We ran r²SCAN on Al$_2$AsB$_2$N$_3$ (space group Cmm2, No. 35) and found that its atomic volume is 10 Å3/atom.

When TlSbBr6 (space group C2/m) is calculated with PBEsol, the formation energy per atom is -0.6 eV per atom.

We ran PET-MAD-S 1.6 (machine-learned potential) on AgAu$_5$Zn$_2$ (space group I4/mmm, No. 139) (remark: without LO-TO splitting) and found that its highest phonon wavenumber at q = 0 (without LO–TO splitting) is 175 cm-1.

When Be$_2$Hg$_2$MgS$_5$ (space group Imm2, No. 44) is calculated with PBEsol (remark: without LO-TO splitting), the highest phonon wavenumber at q = 0 (without LO–TO splitting) is 557 cm-1.

We ran r²SCAN on F$_5$K$_4$Rb (space group C2/m, No. 12) and found that its m$_e$* is 0.53 m0.

We ran PBEsol on N$_3$NbTiZr (space group P6$_3$22, No. 182) and found that its resistivity ρ at 300 K is 34 μΩ cm.

When Cs$_2$Mg$_2$O$_7$Si$_2$ (space group P$\bar{3}$1m, No. 162) is calculated with PBEsol, the formation energy per atom is -2.5 eV per atom.

We ran PET-OMAD-S (machine-learned potential) on Mo$_4$NbTa (space group Cmm2, No. 35) and found that its compression modulus is 226 GPa.

When O$_2$SW (space group Cmmm, No. 65) is calculated with HSE06 (remark: doubtful: the cell and its end members may not have kept one structure), the mixing energy relative to WO$_3$ and WS$_3$ in the P6/mmm structure is 287.7 meV atom⁻¹.

We ran r²SCAN+D3(BJ) on Cs4Sr4P2BiAs (space group I4mm) and found that its reciprocal of the direction-averaged inverse hole effective mass is 1.044 m0, its highest phonon frequency at q = 0 for the cell used in the calculation is 200.2 cm-1 and its mixing energy relative to Cs$_2$Sr$_2$PAs and Cs$_2$Sr$_2$PBi in the P4mm structure is 2.628 meV atom⁻¹.

When AlCuTi$_2$ (space group P4/mmm, No. 123) is calculated with HSE06, the calculated E$_{gap}$ is 0.0 eV.

When K4CdAs2 (space group R-3m) (at 4 GPa) is calculated with optB88-vdW, the m$_e$* is 0.25 m0.

We ran r²SCAN on KNbO3 (space group P4mm) (-3% uniaxial strain along [001]) (remark: doubtful: two programs disagree under PBEsol) and found that its lowest zone-centre optic mode frequency (negative when imaginary) is -193.9 cm-1.

When CuInS$_4$Si (space group I$\bar{4}$, No. 82) (+1% (001) biaxial strain, out-of-plane dimension fixed) is calculated with r²SCAN+D4, the E$_{strain}$ is 1.306 meV atom⁻¹ and the ⟨σ$_∥$⟩ (tension positive) is 0.955 GPa.

Experiment gives CuGaS2 (I-42d) a volume of 18.72 Å³/atom (diffraction). When CuGaS$_2$ (space group R$\bar{3}$m, No. 166) is calculated with HSE06, the atomic volume is 19 Å3/atom.

When CuHfSn (space group P6$_3$mc, No. 186) is calculated with SCAN (remark: doubtful: it includes the strain energy of another functional's geometry), the formation energy per atom is -0.3 eV per atom.

Measurements on NO2 (Im-3) find a highest zone-centre phonon of 1724 cm⁻¹ (Raman). We ran rVV10 on NO$_2$ (space group P$\bar{1}$, No. 2) (remark: without LO-TO splitting) and found that its highest phonon wavenumber at q = 0 (without LO–TO splitting) is 1646 cm-1.

We ran SevenNet-l3i5 (machine-learned potential) on GaSc$_2$Ti (space group P4/mmm, No. 123) and found that its Voigt–Reuss–Hill shear modulus is 17.61 GPa, its Hill-averaged Young's modulus is 48.87 GPa, its C$_{11}$ is 105.6 GPa, its C$_{12}$ is 61.37 GPa, its C$_{13}$ is 65.57 GPa and its C$_{33}$ is 72.44 GPa.

We ran HSE06 on BrCs$_6$H$_4$I (space group C2/m, No. 12) (remark: doubtful: it includes the strain energy of another functional's geometry) and found that its mixing energy relative to Cs$_3$H$_2$Br and Cs$_3$H$_2$I in the P$\bar{3}$m1 structure is 2.479 meV atom⁻¹.

We ran r²SCAN on Fe$_2$RhTa (space group I4/mmm, No. 139) and found that its net spin moment is 1.2 μB/atom.

When In$_3$Mg (space group Pm$\bar{3}$m, No. 221) is calculated with PET-OMAD-S (machine-learned potential) (remark: without LO-TO splitting), the highest phonon wavenumber at q = 0 (without LO–TO splitting) is 156 cm-1.

When SSe$_5$Sn$_3$ (space group P3m1, No. 156) is calculated with rVV10, the Voigt–Reuss–Hill shear modulus is 17.22 GPa, the Hill-averaged Young's modulus is 44.38 GPa, the C$_{11}$ is 94.78 GPa, the C$_{12}$ is 29.04 GPa and the C$_{13}$ is 20.24 GPa.

We ran DD-PBE0 on normal spinel Al$_2$MgO$_4$ and found that its calculated E$_{gap}$ is 8.9 eV.

We ran r²SCAN on F$_6$KRh (space group R$\bar{3}$, No. 148) (at a pressure of 5 GPa) and found that its lowest zone-centre optic mode frequency (negative when imaginary) is -385.4 cm-1.

When Au$_5$BiF$_8$ (space group C2/m, No. 12) is calculated with r²SCAN+SOC (remark: doubtful: it includes the strain energy of another functional's geometry), the formation energy per atom is -1.0 eV per atom.

We ran r²SCAN+SOC on Pb4Cd2Se5Te (space group P-3m1) (-0.75% biaxial strain in the (0001) plane) and found that its calculated minimum direct band gap is 0.336 eV.

Measurements on LaPd2Al3 (P6/mmm) find a volume of 18.51 Å³/atom (diffraction). We ran rMS-RPBEl on LaPd2Al3 (space group P6/mmm) and found that its atomic volume is 19 Å3/atom.

When CGe$_3$PbSi$_3$ (space group Amm2, No. 38) (+1.5% (010) biaxial strain) is calculated with HSE06, the atomic volume is 19 Å3/atom.

When MoNi (space group P4/nmm) is calculated with r²SCAN, the mass density is 9.781 g/cm^3, the avg. NN distance r$_{NN}$ is 2.529 angstrom, the length of lattice vector a is 3.121 angstrom, the c-axis length is 5.390 angstrom and the average distance from the Mo site to its 14 nearest neighbors is 2.779 angstrom.

When CdIn4As4S (space group R3m) is calculated with PBEsol, the atomic volume is 28 Å3/atom.

We ran BLYP on Au$_2$YZn$_3$ (space group P6/mmm, No. 191) and found that its mean density of states in a window of roughly ±0.2 eV centred on E$_F$ is 0.457 states/eV per atom.

When Al3BN2P2 (space group P-4m2) (+2.4% biaxial strain in the (001) plane, other dimensions held) is calculated with r²SCAN, the E$_{strain}$ is 15.88 meV atom⁻¹ and the ⟨σ$_∥$⟩ (tension positive) is 7.847 GPa.